Computed values

When triclinic C₁₂H₁₆N₂O₁₂ (P1̄, No. 2) is calculated with r2SCAN+rVV10, the minimum H–O interatomic distance is 0.98 Å, the minimum C–H interatomic distance is 1.08 Å, the minimum C–O interatomic distance is 1.23 Å and the minimum C–N interatomic distance is 1.33 Å.

When Ti2TaFe3 (P4/mmm) is calculated with r2SCAN meta-GGA, the λ at the reflectance dip is 440 nm and the R at the reflectance dip is 53 %.

We ran r2SCAN+rVV10 on monoclinic C₂H₁₀N₂O₁₂S₄Zn₃ (C2/c, No. 15) and found that its average volume per atom is 10.5 Å^3/atom. Experiment gives it a volume of 10.87 Å³/atom (296 K, diffraction).

When TiPd8Zn2 (C2/m) is calculated with r2SCAN meta-GGA, the density of states at the Fermi energy is 0.56 per eV per atom.

When orthorhombic SnGa₂InBa (Imm2, No. 44) is calculated with r2SCAN meta-GGA, the partial DOS of Sn 5p states at EF per eV and Sn atom is 0.13.

We ran r2SCAN+rVV10 on Rb3Y3SnSe8 (R-3m) and found that its avg. Bader charge (Rb) is 0.80 e, its avg. Bader charge (Y) is 1.98 e, its avg. Bader charge (Sn) is 1.40 e and its avg. Bader charge (Se) is -1.22 e.

When Mg7Sn (I4/mmm) is calculated with r2SCAN meta-GGA, the imaginary dielectric function ε2 (interband only) at 0.5 eV is 120, the imaginary dielectric function ε2 (interband only) at 0.75 eV is 79, the imaginary dielectric function ε2 (interband only) at 1 eV is 52, the imaginary dielectric function ε2 (interband only) at 1.25 eV is 34, the imaginary dielectric function ε2 (interband only) at 1.5 eV is 27 and the imaginary dielectric function ε2 (interband only) at 2 eV is 17.

We ran r2SCAN+U on tetragonal InCu₂YBa₂O₇ (P4/mmm, No. 123) and found that its mean atoms-in-molecules (AIM) basin volume for Ba is 22.0 Å³, its mean atoms-in-molecules (AIM) basin volume for Y is 11.7 Å³, its mean atoms-in-molecules (AIM) basin volume for Cu is 10.0 Å³, its mean atoms-in-molecules (AIM) basin volume for In is 15.7 Å³ and its mean atoms-in-molecules (AIM) basin volume for O is 13.3 Å³.

We ran HSE06 hybrid DFT on monoclinic Ag₂Ba₃S₄ (C2/m, No. 12) and found that its calculated band gap is 2.69 eV.

We ran r2SCAN meta-GGA on monoclinic LaCs₃F₆ (C2/m, No. 12) and found that its effective mass of electrons is 0.52 m_0.

We ran r2SCAN meta-GGA on orthorhombic BiLi₅S₄ (Immm, No. 71) and found that its mean atoms-in-molecules (AIM) basin volume for Li is 3.9 Å³, its mean atoms-in-molecules (AIM) basin volume for Bi is 21.0 Å³ and its mean atoms-in-molecules (AIM) basin volume for S is 37.7 Å³.

When tetragonal BaMnCm₂S₅ (I4/mcm, No. 140) is calculated with r2SCAN meta-GGA, the effective mass of electrons is 0.82 m_0.